Crystal, Space group, System, Functional, Remark, Result, observed
Cs2TlFeF6, No. 225, -, r²SCAN+U, -, minimum zone-centre optical phonon frequency over the two magnetic orderings 32 cm-1; spin-phonon shift at the Brillouin zone centre 1 cm-1, -
MgPd2, Pnma, -, r²SCAN with the coupling to phonons, -, electronic specific heat coefficient γ calculated with r2SCAN 1.55 mJ/(mol K²), -
MoTcB, Cmcm, -, r2SCAN, -, mass density 9.70 g/cm³; energy above the lowest-energy combination of other phases 99 meV per atom; cohesive energy Ec 6.31 eV atom⁻¹; N(EF) 0.64 per eV per atom, -
In3S4, No. 227, (111) slab, r2SCAN, -, VBM depth below vacuum 5.51 eV, -
VFe, No. 227, -, "Meep, on r²SCAN", -, extinction ratio of the wire grid at 193 nm 11.1 dB; WGP transmittance at 193 nm 28 %, -
CuIn2Se4, No. 82, -, r²SCAN+rVV10, -, "ωp,a 2.58 eV; ωp,b 2.58 eV; plasma frequency ωp along c 2.54 eV; ħω_p (largest principal component) 2.58 eV", -
DyFe4Si2, No. 58, -, r2SCAN, -, V/N 14.2 Å³ per atom, -
BaSrNBr, No. 166, -, HSE06, -, calculated bandgap 2.44 eV, -
LaNbSi3, No. 107, -, r2SCAN, -, bulk modulus B 90 GPa, -
ZrB12, Fm-3m, -, r2SCAN, -, bulk modulus B 239 GPa, bulk modulus 234 GPa (from elastic constants measured at low temperature)
LuAgTe2, No. 156, -, r²SCANh, without LO-TO splitting, maximum zone-center phonon frequency (no LO-TO splitting) 161 cm-1, -
CdHfO3 (cadmium hafnate), No. 148, temperature: 300, r2SCAN, -, "r2SCAN-BTE phonon thermal conductivity at 300 K, maximised over all directions 7.52 W/(m K); isotopically pure average lattice thermal conductivity at 300 K (r2SCAN, BTE) 7.04 W/(m K); r2SCAN BTE 4ph share of heat-carrying phonon scattering at T = 300 K 7.4 %; r2SCAN BTE mean free path Λ50 at 50% thermal conductivity accumulation at 300 K 73.8 nm; κph,a (300 K, r2SCAN BTE) 7.52 W/(m K); phonon thermal conductivity along b at 300 K from r²SCAN Boltzmann transport calculations 7.52 W/(m K)", -
Mg2Cd5In5, No. 12, -, r2SCAN, -, ΔEf -0.02 eV atom⁻¹, -
CaGd2O4, No. 62, -, r2SCAN, -, V/N 14.2 Å³ per atom, -
Y5Se5S2, No. 12, -, r²SCAN+rVV10, -, shear elastic modulus 38 GPa; elastic modulus 97 GPa, -
SrAu2S2, No. 141, -, r2SCAN, -, shear elastic modulus 14 GPa; elastic modulus 37 GPa, -
Nb5Te4, No. 87, -, r2SCAN, -, net magnetization 0.00 μ_B/atom, -
Nb4NiSi, No. 124, "(112) slab, ISPIN = 1", r2SCAN, -, specific surface energy 2.53 J/m^2, -
Ga2GeO5, No. 2, -, r2SCAN, -, net magnetization 0.00 μ_B/atom, -
bismuthinite (Bi2S3), Pnma, -, "a photodiode's simulation (drift-diffusion, with HSE06's gap and carriers and r²SCAN+rVV10's spectrum)", "for evenly absorbed light, since the calculation absorbs none", photodetector bandwidth 0.92 GHz; saturation current density J_sat 899.7 A/cm², -
CuAl5, No. 123, -, r²SCAN with the coupling to phonons, -, "linear specific heat coefficient γel (r2SCAN, incl. any SOC correction) 6.93 mJ/(mol K²)", -
MgFeGaO4, No. 91, -, r2SCAN, -, ΔEf -2.21 eV atom⁻¹, -
Sc6CoSb2, No. 189, -, r²SCAN+rVV10, -, "width of the photon-energy interval showing hyperbolic behaviour 0.00 eV; CIELAB chroma 4; perceptual lightness L* 71.6; a* (+ red, − green) 2; CIE b* 4; minimum plasma energy over polarizations 1.50 eV", -
rock-salt SrO, Fm-3m, -, HSE06, -, calculated minimum direct energy gap 4.88 eV; mass density 5.03 g/cm³; energy above the lowest-energy combination of other phases -777 meV per atom, "smallest direct gap 5.79 eV (NaCl type, single crystal, 2 K, direct gap at X point), density 5.1 g/cm³ (cubic, 298 K)"